Calculated properties

cubic lead(II) titanate in Pm-3m, cubic; r2SCAN (remark: without LO-TO splitting); ω_max(Γ) 485 1/cm; vs measured: PbTiO3 (tetragonal perovskite, P4mm): highest zone-centre phonon 626.8 cm⁻¹ (ceramic, 300 K, unpolarised Raman)
MgScTa in I4mm, on the lattice of MgScZr; r2SCAN (remark: without LO-TO splitting); ω_max(Γ) 219 1/cm
Ag2AsGaO4 in P-3m1, trigonal, with the lattice vectors of Ag2InGaO4; PBEsol (remark: without LO-TO splitting); ω_max(Γ) 644 1/cm
beta-gold monoselenide; HSE06+D3(BJ) (remark: without LO-TO splitting); ω_max(Γ) 236 1/cm
Sc2FeRuIn2 in Amm2, +3.6% uniaxial strain along [100], other dimensions held; r2SCAN (remark: without LO-TO splitting); ω_max(Γ) 273 1/cm
Ag2PbSnS2Se2 in C2, monoclinic; r2SCAN (remark: without LO-TO splitting); ω_max(Γ) 333 1/cm
SrBi2O4 in R-3m; r2SCAN+rVV10 (remark: without LO-TO splitting); ω_max(Γ) 696 1/cm
α-TiPd; PBEsol (remark: without LO-TO splitting); ω_max(Γ) 248 1/cm
InGaAl2P4 in Cm, -1.5% biaxial strain in the (001) plane; PBEsol (remark: without LO-TO splitting); ω_max(Γ) 451 1/cm
ordered HgS0.5Se0.25Te0.25 in I-42m, tetragonal; r2SCAN (remark: without LO-TO splitting); ω_max(Γ) 246 1/cm
Na2In2S3Se in C2; r2SCAN (remark: without LO-TO splitting); ω_max(Γ) 330 1/cm
B11 TiAg, +3.6% shear deformation between [100] and [001]; r2SCAN (remark: without LO-TO splitting); ω_max(Γ) 303 1/cm